First-principles data

Calculations on BaCu2O2 in I41/amd with DFT-LDA (remark: doubtful: it includes the strain energy of another functional's geometry) yield a formation energy from the elements of -1.5 eV/atom.
With LAK, we obtain for RbCs2AsF6 in Fm-3m a calculated electronic band gap of 4.9 eV.
With PBEsol+D3(BJ), we obtain for Ga2Al2PAs3 in P3m1 (+2% uniaxial strain along [0001]) a hole eff. mass (directional harmonic avg.) of 0.191 m_0, an elastic strain energy of 3.900 meV per atom and a longitudinal stress in uniaxial tension (+) or compression (−) of 2.886 GPa.
With r2SCAN+D3(BJ), we obtain for V2SSe3 in Pmm2 (on the lattice of Mo2SSe3) a magnetic moment of 0.3 μ_B/atom.
With r2SCAN meta-GGA, we obtain for MoGe in Pnma a formation energy from the elements of 0.0 eV/atom.
Calculations on Ge5S2SeTe2 in R-3m with r2SCAN meta-GGA yield a cell length a of 4.019 Å, a c-axis length of 48.91 Å, a theoretical density of 5.545 g/cc and a mean nearest-neighbour distance of 2.806 Å.
With MACE-MPA-0 (machine-learned potential), we obtain for Ni4Ag5Cu in P4/mmm a K0 of 116 GPa.
With r2SCAN meta-GGA, we obtain for Cu3CaSi2 in P63/mmc a mean density of states in a window of roughly ±0.4 eV centred on EF of 0.324 states/eV per atom and a ΔE relative to P6/mmm of -35.91 meV per atom.
Calculations on CSi4 in Imm2 with PET-OMAD-S (machine-learned potential) yield a formation energy from the elements of 0.1 eV/atom.
Calculations on TiPt4Al3 in P4/mmm with PET-OMat-S (machine-learned potential) yield a formation energy from the elements of -0.9 eV/atom.
Calculations on AlPSSe3 in P1 with r2SCAN meta-GGA (remark: doubtful) yield a hole eff. mass (directional harmonic avg.) of 0.878 m_0.
With DFT-LDA, we obtain for IrZr2Si2 in Immm (remark: doubtful: it includes the strain energy of another functional's geometry) a formation energy from the elements of -1.1 eV/atom.
Calculations on Cu3Au-type SnNi3 with PET-OMat-S (machine-learned potential) yield a volume per atom of 13 Å³ per atom. In experiments on SnNi3 (Pm-3m), the volume is 13.03 Å³/atom (diffraction).
Calculations on AuFeCaSi2 in I-4m2 with PET-OMat-S (machine-learned potential) (remark: not the ground state) yield a formation energy from the elements of -0.4 eV/atom.
With DFT-LDA, we obtain for PdZrGe2 in P4/nmm (at the lattice parameters of ZrCoGe2) a mean density of states in a window of roughly ±0.2 eV centred on EF of 0.497 states/eV per atom.
Calculations on ZnCd5Se3Te3 in Pm with DFT (PBEsol) yield a formation energy from the elements of -0.4 eV/atom.